Calculated properties

formula, space group, system, functional, remark, result, observed
ordered PbS0.5Se0.5, #10, -, PBE0@PBE, -, calculated E_g (direct) 1.150 eV, "PbS0.5Se0.5 (alloy, Fm-3m): band gap = 0.33 eV (300 K)"
Sn2Se3S, R-3m, -, PBE, -, average volume per atom 27.2 Å³ per atom, -
HfZrN, #65, "C_N center (next to 4 Hf and 2 Zr), 1 in 8", r2SCAN, -, unit cell dimension a 7.542 angstrom; b 7.675 angstrom; c-axis lattice parameter 3.289 angstrom; average distance from the dopant site to its 6 nearest neighbors 2.278 angstrom; atomic volume change ΔΩ/Ω_0 0.698 %, -
Ti2CN, #59, "S_N center, 1 in 8", r2SCAN, -, unit cell dimension a 3.060 angstrom; b 4.316 angstrom; c-axis lattice parameter 6.148 angstrom; average distance from the dopant site to its 6 nearest neighbors 2.323 angstrom; atomic volume change ΔΩ/Ω_0 3.629 %, -
HfTiN, #31, "(100)-oriented surface, 7.8 Å film", AM05, -, DOS within ~0.2 eV of E_F 0.771 states/eV per atom, -
HfSnS2Se2, Pm, -, rev-vdW-DF2, -, formation energy -0.93 eV atom⁻¹, -
NaLaO2, I41/amd, "(110) surface, 8.5 Å film", PBE, -, valence band maximum below the vacuum level 3.38 eV, -
In6SbAs4P, #8, -, GFN1-xTB (tight binding), -, transverse sound velocity v_t of the polycrystalline aggregate 1.585 km s⁻¹; Debye temperature from elastic constants 173.6 K, -
bcc Fe, Im-3m, "(001) surface, 8.5 Å film", RPBE, doubtful: it includes the strain energy of another functional's geometry, surface formation energy 2.33 J/m^2, Fe (Im-3m): mean surface energy = 1.95 J/m² (in ultra high vacuum or helium)
cubic K2PtBr6, Fm-3m, "(111) surface, 18.3 Å film", HSE06@PBE, -, calculated energy band gap 2.23 eV, -
ScAlN2, -, "(110) film, about 8 Å thick ({100} on the underlying cubic axes), with Lu for the outermost Sc", LDA, -, average nearest-neighbor distance 2.042 angstrom; thickness between the outermost atoms 6.832 angstrom; distance from a substituted site to the nearest host atom in the film 2.138 angstrom, -
AlB2P2Sb, #156, "(11-20)-oriented surface, 5.4 Å film", PBE, -, electron affinity (EA) 4.65 eV, -
ordered Hf0.25Ti0.75, #194, "(0001)-oriented surface, 7.0 Å film", r2SCAN, -, DOS within ~0.2 eV of E_F 1.850 states/eV per atom, -
WMo2Si6, #21, "(001)-oriented surface, 19.9 Å film", MS2, doubtful: it includes the strain energy of another functional's geometry, surface formation energy 2.20 J/m^2, -
HfO2, P42/nmc, "(100) surface, 10.8 Å film", HSE06@PBE, -, electron affinity (EA) 1.54 eV, HfO2 (phase not stated): electron affinity = 2.7 eV
D019 WIr3, -, "(0001)-oriented surface, 11.0 Å film", r2SCAN, -, DOS within ~0.2 eV of E_F 0.636 states/eV per atom, -
ordered Hf0.5Zr0.5, #166, "Sc_Hf center, 25% Sc", rVV10, -, DOS within ~0.4 eV of E_F 1.519 states/eV per atom, -
InAl2GaO6, #146, -, PBE, doubtful, hole conductivity effective mass (directional harmonic mean) 1.677 m₀, -
WGeSi, #8, "neutral V_Si center (next to 5 Ge and 5 W), 36-atom cell, from the pure elements", r2SCAN, -, defect formation energy 1.77 eV, -
In2AlGaP3As, #38, -, MACE-MPA-0 (machine-learned potential), -, average volume per atom 24.3 Å³ per atom, -
rutile CrO2, P42/mnm, "neutral O vacancy, 24-atom cell", PBEsol, -, DOS within ~0.4 eV of E_F 0.359 states/eV per atom; degree of spin polarisation around E_F 95.19 %; total spin moment m_s of the cell 18 μB; largest on-site spin moment 1.808 μB, -
WCrSe4, #187, -, LAK, -, calculated widest gap in the density of states around E_F 0.355 eV; calculated occupied-unoccupied gap 0.355 eV, -
In2AlAsSb2, #44, "(010)-oriented surface, 19.8 Å film", PBEsol, -, electron affinity (EA) 4.31 eV, -
ε-FeSi, -, "(001)-oriented surface, 11.1 Å film", PBE, doubtful: it includes the strain energy of another functional's geometry, surface formation energy 2.40 J/m^2, -
Pb2CGe, #186, "(10-10)-oriented surface, 3.6 Å film", PBEsol, -, vacuum work function 4.16 eV, -
ordered Ta0.5Nb0.5W, #10, -, PBE, -, DOS within ~0.4 eV of E_F 0.689 states/eV per atom, -
L12 MnPt3, #221, "(111)-oriented surface, 6.7 Å film", LDA, -, vacuum work function 5.67 eV, -
ordered Sn0.875Si0.125, #215, -, PET-OMat-S (machine-learned potential), -, average volume per atom 34.5 Å³ per atom, -
Ga4P2SbAs, #82, -, r2SCAN, -, unit cell dimension a 5.678 angstrom; c-axis lattice parameter 11.31 angstrom, -
LiS, P-62m, -, r2SCAN, -, calculated energy band gap 0.28 eV, -
CuAl7, #166, "(11-20)-oriented surface, 4.3 Å film", PBE, -, average nearest-neighbor distance 2.713 angstrom; z_max − z_min of the slab's atomic positions 2.865 angstrom; shortest interatomic contact 2.507 angstrom, -
TiCoNi2Al2, #38, "neutral V_Al center (next to 4 Al, 4 Co, 4 Ni and 2 Ti), 24-atom cell", PBE, -, DOS within ~0.4 eV of E_F 0.700 states/eV per atom, -